* CuScCsF₆ [P312]: GGA-PBEsol formation energy per atom -2.88 eV/atom
* alpha-AuTi, -3% isotropic strain within the (110) plane: PBEsol+DMFT calculated E_gap 0.00 eV
* Li₂MgSiSe₄ [I4̄2m]: LDA harmonic average of the effective mass of holes over crystal directions 1.210 m_0
* Ni₂CoPdSi₈ [R3̄m], under an applied pressure of 6 GPa: r2SCAN-L D(E) averaged from about 0.4 eV below to about 0.4 eV above E_F 0.222 states/eV per atom
* CuPt₇ [Fm3̄m], under an applied pressure of 2.5 GPa: r²SCAN D(E) averaged from about 0.2 eV below to about 0.2 eV above E_F 1.153 states/eV per atom
* Ti2PdAg [Fm-3m]: r²SCAN formation energy per atom -0.17 eV/atom
* bcc lanthanum: LDA D(E) averaged from about 0.2 eV below to about 0.2 eV above E_F 3.031 states/eV per atom, Fermi velocity averaged over the Fermi surface 2.843 10⁵ m/s
* V₂TiWO₈ [Cm]: r²SCAN formation energy per atom -2.70 eV/atom
* TaMoN [P4/nmm], -2% uniaxial strain along [001]: GGA-PBEsol D(E) averaged from about 0.2 eV below to about 0.2 eV above E_F 0.276 states/eV per atom, elastic strain energy 7.879 meV atom⁻¹, tension-positive uniaxial stress -10.56 GPa
* CoAuNa₂O₄ [Pm]: LMBJ net magnetization 0.00 μB per atom
* ErNiAs [F-43m]: GGA-PBEsol bulk modulus K 105 GPa
* BaMnBi2O8 [C2/m]: vdW-DF-cx largest atomic spin magnetic moment 2.541 μ_B
* WIrO4 [Cmmm], -0.5% biaxial strain in the (100) plane: PET-OMAD-S (machine-learned potential) elastic strain energy 0.940 meV atom⁻¹, direction-averaged in-plane stress σ_ip (positive for tension) -2.858 GPa
* Ba4SbAsBr2 [I-4m2], on the lattice of Sr4SbAsBr2: PET-OMat-S (machine-learned potential) bulk modulus K 43 GPa
* C5H10N2O5 [C2/c], at 0.5 GPa: DD-r2SCANH calculated min. direct gap 8.961 eV
* Hf8NiCo3 [P4/mmm]: GGA-PBEsol atomic volume 17.0 Å³/atom
* LaTiCu2Ni2 [P-3m1]: PET-OMat-S (machine-learned potential) formation energy per atom -0.21 eV/atom
* PtN2 [Pa-3], +1.6% biaxial strain in the (001) plane: LDA harmonic average of the effective mass of holes over crystal directions 0.232 m_0, elastic strain energy 12.42 meV atom⁻¹, direction-averaged in-plane stress σ_ip (positive for tension) 13.21 GPa
* Al₂GaAs₃ [P3m1]: r²SCAN harmonic average of the effective mass of holes over crystal directions 0.231 m_0
* AlAuV₂ [I4/mmm]: r²SCAN volumetric mass density 9.422 g/cm^3, mean nearest-neighbour distance 2.593 Å, length of lattice vector a 3.667 Å, c lattice constant 8.539 Å, average of the 12 shortest interatomic distances from the V site 2.741 Å
* Li5Si [P-62m]: MACE-MPA-0 (machine-learned potential) formation energy per atom -0.16 eV/atom
* gallium oxide (Ga₂O₃) [Pbcn]: SevenNet-0 (machine-learned potential) atomic volume 9.8 Å³/atom; vs experiment: Ga2O3 (C2/m): volume 10.44 Å³/atom (273 K, diffraction)
* Fe₂MoCrAs₄ [Pm]: LDA net magnetization 0.71 μB per atom
* InSbSTe₂ [Imm2], using the BiSbSTe₂ cell parameters: OFR2 D(E) averaged from about 0.2 eV below to about 0.2 eV above E_F 0.502 states/eV per atom
* C₄H₃RuO₄P [Cc]: GGA-PBEsol (remark: doubtful: it includes the strain energy of another functional's geometry) formation energy per atom -0.44 eV/atom
* potassium uranate (K₂UO₄) [Cmmm]: GGA-PBEsol (remark: without LO-TO splitting) highest optical phonon frequency at Γ 685 cm^-1
* ZnLiKTe₂ [I4̄m2]: GGA-PBEsol calculated min. direct gap 1.587 eV
* Sn₃Nb₂S₃Se₇ [P3m1]: HSE (remark: doubtful: it includes the strain energy of another functional's geometry) formation energy per atom -0.57 eV/atom
* UY₆O₁₂ [R3̄]: HISS calculated min. direct gap 4.719 eV, harmonic average of the effective mass of holes over crystal directions 2.303 m_0
* MoLaN₃ [Ama2]: BEEF-vdW atomic volume 16.5 Å³/atom
* GaZr₄SiC₂ [P6̄m2]: MS2 D(E) averaged from about 0.2 eV below to about 0.2 eV above E_F 0.347 states/eV per atom
* 4H-silicon [P6₃/mmc]: r²SCAN elastic stiffness constant C33 218.2 GPa, elastic stiffness constant C44 57.89 GPa, Poisson's ratio (Hill) 0.214, estimated Vickers hardness (empirical correlation) 10.39 GPa, speed of sound (longitudinal, polycrystalline) 9.033 km s⁻¹, aggregate shear-wave velocity V_S 5.446 km s⁻¹; vs experiment: Si (Fd-3m): Vickers hardness 12 GPa, longitudinal speed of sound 8.43 km/s (approximate, anisotropic), transverse speed of sound 5.35 km/s (298 K, isotropic average from elastic moduli); Si (diamond, Fd-3m): Poisson's ratio 0.22 (single crystal)